| Compound | Space group | System | Theory | V/N [Å³/atom] | experimental value |
|---|---|---|---|---|---|
| SrVN2 | P4/nmm, No. 129 | - | r2SCAN meta-GGA | 13.8 | - |
| bismuth oxyfluoride (BiOF) | F-43m, No. 216 | - | HSE06 hybrid DFT | 23.4 | BiOF (P4/nmm): volume = 14.57 Å³/atom (diffraction) |
| iron(II) oxide (FeO) | I4/m, No. 87 | - | r2SCAN+U | 20.6 | FeO (R-3m): volume = 10.05 Å³/atom (10 K, diffraction) |
| sulvanite-type Cu3TaSe4 | P-43m | - | r2SCAN meta-GGA | 22.8 | - |
| LuZnIn | P6_3mc, No. 186 | - | r2SCAN meta-GGA | 21.4 | - |
| Sr2InMoO6 | P21/c | - | r2SCAN+U | 13.3 | - |
| MnFeTi2O6 | P1, No. 1 | - | r2SCAN+U | 10.8 | - |
| LiHgInPb | P2/m, No. 10 | no spin | r2SCAN meta-GGA | 24.2 | - |
| vanadium antimonate (VSbO4) | Cmmm, No. 65 | - | r2SCAN meta-GGA | 11.0 | - |
| NiBe5B | P4/mmm | - | r2SCAN meta-GGA | 8.1 | - |
| NiMnS2 | R-3m | - | r2SCAN meta-GGA | 14.9 | - |
| CuFeCl4 | P-42c | - | r2SCAN+rVV10 | 23.3 | - |
| boron monoselenide (BSe) | P6_3/mmc, No. 194 | - | r2SCAN meta-GGA | 17.1 | - |
| Sc4(SO4)5(S2O3) | P1, No. 1 | - | r2SCAN meta-GGA | 14.7 | - |
| PbYCuS3 | Cmcm, No. 63 | - | HSE06 hybrid DFT | 21.7 | - |
| Sb2Te2O11 | C2/c, No. 15 | - | r2SCAN meta-GGA | 11.5 | - |
| SrLu2O2F4 | P-3m1, No. 164 | - | HSE06 hybrid DFT | 13.6 | - |
| Y3SiBi2 | Cmcm, No. 63 | - | r2SCAN meta-GGA | 28.4 | - |
| MnFeInO4 | R3m | - | r2SCAN+U | 12.3 | - |
| BaSrS4 | C2 | - | r2SCAN+rVV10 | 27.1 | - |
| Sc2CoIn | P4/mmm, No. 123 | - | r2SCAN meta-GGA | 19.1 | - |
| ZrCo6Ge6 | P6/mmm | - | DFT (PBE) | 13.3 | volume = 13.32 Å³/atom (diffraction) |
| PtSbAs | Pmn2_1, No. 31 | - | r2SCAN+rVV10 | 21.0 | - |
| Ca2Cr2Si2C | I4/mmm, No. 139 | - | r2SCAN+rVV10 | 17.1 | - |